r²SCAN predicts that MoN (molybdenum nitride) (P63/mmc, hexagonal) has a compression modulus of 372 GPa. Experiment gives MoN (δ, hexagonal) a bulk modulus of 345 GPa. r2SCAN+rVV10 gives 2H-NbS2 a compression modulus of 51 GPa. Experimentally, NbS2 (3-layer polytype, R3m) has a bulk modulus of 57 GPa (powder X-ray diffraction in a diamond anvil cell to 14 GPa). r²SCAN gives zinc-blende MgTe a compression modulus of 37 GPa. r2SCAN+U predicts that Mn2TiO6 (P42/mnm) has a compression modulus of 241 GPa. DFT-LDA gives intermetallic Pd3Tl (P63/mmc, hexagonal) a compression modulus of 183 GPa. r²SCAN gives BC3N (R-3m, rhombohedral) a compression modulus of 142 GPa. r2SCAN+U gives SrLaFe3O7 (strontium lanthanum iron oxide) (Cmm2, orthorhombic) a compression modulus of 92 GPa. GGA-PBEsol gives Co3SiC (Cmcm, orthorhombic) a compression modulus of 251 GPa. r2SCAN+U predicts that Li5Ni6O9 (lithium nickel oxide) (P1, triclinic) has a compression modulus of 149 GPa. r²SCAN predicts that NbV3Cr4Al4 (P4mm) has a compression modulus of 121 GPa. r2SCAN+rVV10 gives AlAsO4 (Cmmm, orthorhombic) a compression modulus of 243 GPa. In the lab, AlAsO4 (trigonal, P3121) shows a bulk modulus of 36 GPa. r²SCAN gives intermetallic Ti5Mn4 (I4/mmm, tetragonal) a compression modulus of 83 GPa. r²SCAN predicts that SrCO3 (P-62m, hexagonal) has a compression modulus of 84 GPa. Experimentally, SrCO3 (Pnma) has a bulk modulus of 62 GPa (powder, high-pressure X-ray diffraction). r²SCAN gives Co10AlB3 (cobalt aluminum boride) (Fm-3m, cubic) a compression modulus of 223 GPa. r²SCAN predicts that NaLiB4O7 (Fdd2, orthorhombic) has a compression modulus of 66 GPa. r²SCAN gives NaCaNb3Te3O18 (P-3m1, trigonal) a compression modulus of 104 GPa. r2SCAN+U gives Cu4FeGa3Rh2O11 (P3m1) a compression modulus of 184 GPa. r²SCAN gives Sc3Ni5Cu7Cd3 (P3m1) a compression modulus of 138 GPa. r2SCAN+U predicts that Ac2Cu2O5 (Pbam) has a compression modulus of 137 GPa. r2SCAN+rVV10 predicts that Sc3Zr3Si2P4S24Cl (P1) has a compression modulus of 20 GPa. r²SCAN gives MnSnO4 (manganese tin oxide) (I41md, tetragonal) a compression modulus of 222 GPa. r²SCAN predicts that YSc(BO3)2 (R-3, rhombohedral) has a compression modulus of 161 GPa. r²SCAN gives intermetallic NiPdCu2 (P4/mmm, tetragonal) a compression modulus of 170 GPa. r²SCAN gives Tl3GaSb4 (P-43m) a compression modulus of 39 GPa.